Calculated properties

cesium tetrachlorocuprate [Pnma] was studied in r²SCAN0, where its formation energy equals -1.75 eV/atom.
Within r²SCAN-L, chalcopyrite copper aluminum disulfide is found to have a formation energy of -0.93 eV/atom.
Measurements on CrB2 (P6/mmm) find a formation enthalpy of -30 kcal/mol (298 K). AlB2-type chromium diboride [P6/mmm] was studied in HSEsol, where its formation energy equals -0.31 eV/atom.
When Ni2MnGa (Fm-3m) is measured, the formation enthalpy is -119 kJ/mol (give or take 0.04, by high-temperature direct reaction calorimetry). Within r²SCAN+D3, Ni2MnGa [Fm-3m] is found to have a formation energy of -0.39 eV/atom.